With DFT (PBEsol), we obtain for Te (space group P4/mmm, tetragonal) a V/N of 31.3 Å³/atom. Experimentally, Te (P3221) has a volume of 33.77 Å³/atom (diffraction).
With DFT-LDA, we obtain for GeSi7 (space group R3m) a cell length a of 3.846 Å and a c of 37.60 Å.